Simulation summary

tetragonal Fe4PSe3 (space group P4mm) by r2SCAN+rVV10 → highest magnetic moment on any atom 2.90 μ_B, net magnetization 0.00 T, unsigned degree of spin polarisation at EF 0.0 %, energy by which FM order is favored over the best competing order -261.3 meV per magnetic atom
hexagonal MnZrSi (space group P-62m) by r²SCAN → highest magnetic moment on any atom 3.25 μ_B, net magnetization 0.64 T, unsigned degree of spin polarisation at EF 46 %, energy by which FM order is favored over the best competing order 89 meV per magnetic atom
Pb3FeAs8O24 (space group C2/m) by r2SCAN+U+rVV10 (remark: the magnetic order is undecided) → highest magnetic moment on any atom 3.60 μ_B, net magnetization 0.11 T, energy by which FM order is favored over the best competing order 0.0 meV per magnetic atom
orthorhombic Pd5Gd2Se2S6 (space group C222) by r²SCAN → highest magnetic moment on any atom 6.97 μ_B, net magnetization 0.00 T, energy by which FM order is favored over the best competing order -2 meV per magnetic atom
MnFeTe2 (space group P-4m2) by r²SCAN → highest magnetic moment on any atom 3.93 μ_B, net magnetization 0.00 T, energy by which FM order is favored over the best competing order -306 meV per magnetic atom
rhombohedral Cr4Rb3F12 (space group R-3m) by r2SCAN+U → highest magnetic moment on any atom 3.21 μ_B, net magnetization 0.62 T, energy by which FM order is favored over the best competing order 3 meV per magnetic atom
orthorhombic MnThP (space group Pnma) by r²SCAN → highest magnetic moment on any atom 3.37 μ_B, net magnetization 0.61 T, unsigned degree of spin polarisation at EF 26 %, energy by which FM order is favored over the best competing order 21 meV per magnetic atom
orthorhombic CuRa4O5 (space group Cmcm) by r2SCAN+rVV10 → highest magnetic moment on any atom 0.46 μ_B, net magnetization 0.00 T, energy by which FM order is favored over the best competing order -60 meV per magnetic atom
orthorhombic CoCsO2 (space group Fdd2) by r2SCAN+U → highest magnetic moment on any atom 2.70 μ_B, net magnetization 0.00 T, energy by which FM order is favored over the best competing order -280 meV per magnetic atom; vs experiment: CoCsO2 (Cmce): ordered moment 2.628 μB (for Co, 300 K, neutron powder diffraction)
Rb2O3(ClO4) (space group Pmn21) by r²SCAN (remark: the magnetic order is undecided) → highest magnetic moment on any atom 0.29 μ_B, net magnetization 0.06 T, energy by which FM order is favored over the best competing order 0.0 meV per magnetic atom
monoclinic RhMn2O6 (space group C2/m) by r2SCAN+U → highest magnetic moment on any atom 2.66 μ_B, net magnetization 0.64 T, unsigned degree of spin polarisation at EF 95 %, energy by which FM order is favored over the best competing order 20 meV per magnetic atom
orthorhombic Fe2O3 (space group Pbcn) by GGA-PBE → highest magnetic moment on any atom 3.10 μ_B, net magnetization 0.00 T; vs experiment: Fe2O3 (spinel, Fd-3m): saturation magnetisation 0.524 T (cation-deficient spinel, varies with heat treatment and atmosphere); Fe2O3 (α, corundum, R-3c): ordered moment 5 μB (for Fe)
tetragonal Eu2Rb2OTe2 (space group I4/mmm) by r2SCAN+rVV10 (remark: the magnetic order is undecided) → highest magnetic moment on any atom 6.71 μ_B, net magnetization 0.72 T, unsigned degree of spin polarisation at EF 100 %, energy by which FM order is favored over the best competing order 0.0 meV per magnetic atom
Sc4OsC5 (space group Pmmm) by r²SCAN → highest magnetic moment on any atom 0.08 μ_B, net magnetization 0.05 T, unsigned degree of spin polarisation at EF 13 %, energy by which FM order is favored over the best competing order 6.7 meV per magnetic atom
tetragonal FeLiAs (space group P4/nmm) by r²SCAN → highest magnetic moment on any atom 2.82 μ_B, net magnetization 0.00 T, unsigned degree of spin polarisation at EF 0.0 %, energy by which FM order is favored over the best competing order -121 meV per magnetic atom
RbUF4 (space group P21/m) by r²SCAN → highest magnetic moment on any atom 2.44 μ_B, net magnetization 0.00 T, energy by which FM order is favored over the best competing order -5 meV per magnetic atom
trigonal CrSCl (space group P-31m) by r2SCAN+rVV10 → highest magnetic moment on any atom 2.64 μ_B, net magnetization 0.00 T, energy by which FM order is favored over the best competing order -75.7 meV per magnetic atom
orthorhombic PdFe (space group Pmmm) by r²SCAN → highest magnetic moment on any atom 3.54 μ_B, net magnetization 1.45 T, unsigned degree of spin polarisation at EF 69 %, energy by which FM order is favored over the best competing order 30 meV per magnetic atom; vs experiment: PdFe (L1_0, P4/mmm): saturation magnetisation 1.382 T (298 K); PdFe (P4/mmm): ordered moment 2.9 μB (for Fe, neutron diffraction)
tetragonal Ba5Sb3 (space group I4/mcm) by r²SCAN → highest magnetic moment on any atom 0.19 μ_B, net magnetization 0.05 T, unsigned degree of spin polarisation at EF 73 %, energy by which FM order is favored over the best competing order 10 meV per magnetic atom
tetragonal CoLi2S2 (space group I-4m2) by r2SCAN+rVV10 → highest magnetic moment on any atom 2.37 μ_B, net magnetization 0.21 T, energy by which FM order is favored over the best competing order -131 meV per magnetic atom
tetragonal Mn2KP2 (space group I4/mmm) by r2SCAN+rVV10 → highest magnetic moment on any atom 3.43 μ_B, net magnetization 0.00 T, unsigned degree of spin polarisation at EF 0.0 %, energy by which FM order is favored over the best competing order -312 meV per magnetic atom
orthorhombic Au3Mn4Li2 (space group Amm2) by r²SCAN → highest magnetic moment on any atom 4.12 μ_B, net magnetization 0.00 T, unsigned degree of spin polarisation at EF 0.0 %, energy by which FM order is favored over the best competing order -276.2 meV per magnetic atom
monoclinic NbFe9O16 (space group Pc) by r2SCAN+U → highest magnetic moment on any atom 3.96 μ_B, net magnetization 0.00 T, energy by which FM order is favored over the best competing order -144 meV per magnetic atom
tetragonal NpGdO4 (space group P4/mmm) by r²SCAN (remark: the magnetic order is undecided) → highest magnetic moment on any atom 6.87 μ_B, net magnetization 1.36 T, energy by which FM order is favored over the best competing order 0.0 meV per magnetic atom
monoclinic WBeCl5 (space group C2/m) by r2SCAN+U+rVV10 → highest magnetic moment on any atom 1.83 μ_B, net magnetization 0.00 T
triclinic TcTiMn2O6 (space group P-1) by r2SCAN+U → highest magnetic moment on any atom 4.12 μ_B, net magnetization 0.00 T, energy by which FM order is favored over the best competing order -154 meV per magnetic atom
triclinic CoGd6Cl10 (space group P-1) by r2SCAN+rVV10 → highest magnetic moment on any atom 7.03 μ_B, net magnetization 0.00 T
hexagonal VTlF3 (space group P6_3mc) by r2SCAN+U → highest magnetic moment on any atom 2.21 μ_B, net magnetization 0.00 T, energy by which FM order is favored over the best competing order -92.9 meV per magnetic atom
tetragonal OsMnThGe2 (space group I-4m2) by r²SCAN → highest magnetic moment on any atom 3.40 μ_B, net magnetization 0.00 T, unsigned degree of spin polarisation at EF 0.0 %, energy by which FM order is favored over the best competing order -59 meV per magnetic atom
orthorhombic Ni6MnGeTe (space group Cmcm) by r2SCAN+rVV10 (remark: the magnetic order is undecided) → highest magnetic moment on any atom 3.57 μ_B, unsigned degree of spin polarisation at EF 0.0 %
MnSb2S4 (space group Pnma) by r2SCAN+rVV10 → highest magnetic moment on any atom 4.25 μ_B, net magnetization 0.00 T, energy by which FM order is favored over the best competing order -20 meV per magnetic atom
Na2FeF4 (space group Cmmm) by r2SCAN+rVV10 (remark: the magnetic order is undecided) → highest magnetic moment on any atom 3.40 μ_B, net magnetization 0.49 T, energy by which FM order is favored over the best competing order 0.0 meV per magnetic atom